Simulation summary

- TiZr2N3 (space group I4/mmm): PW91 E_f -1.97 eV per atom
- lithium copper germanide Li₂CuGe (space group F4̄3m): DFT (LDA) E_f -0.38 eV per atom
- InAl2N3 (space group I-4m2): DFT-r2SCAN E_f -1.09 eV per atom
- LaAl2Ge2 (space group P-3m1): DFT-r2SCAN E_f -0.55 eV per atom
- TiAl (titanium monoaluminide) (space group P6̄m2): PET-OMat-S (machine-learned potential) E_f -0.26 eV per atom; vs lab value: TiAl (L10 (γ), P4/mmm): formation enthalpy = -75.3 kJ/mol (298 K)
- CoCuAl₃ intermetallic (space group P3m1): DFT-PBE E_f -0.40 eV per atom
- Ru₂RhNi intermetallic (space group P3m1): MACE-MPA-0 (machine-learned potential) E_f 0.06 eV per atom
- zinc-blende cadmium monosulfide (space group F4̄3m): r2SCAN+D4 E_f -0.83 eV per atom; vs lab value: formation enthalpy = -147.6 kJ/mol (powder, 298 K, oxide melt drop solution calorimetry)
- potassium cadmium antimonide K₄CdSb₂ (space group R3̄m): DFT-r2SCAN E_f -0.56 eV per atom
- ordered Hf₀.₂₅Ti₀.₇₅N (space group P4/mmm): DFT-PBEsol E_f -1.88 eV per atom
- vanadium ruthenium silicide VRuSi (space group F4̄3m): DFT (LDA) E_f -0.25 eV per atom
- NbTiCN (space group P3m1): DFT-PBEsol E_f -0.90 eV per atom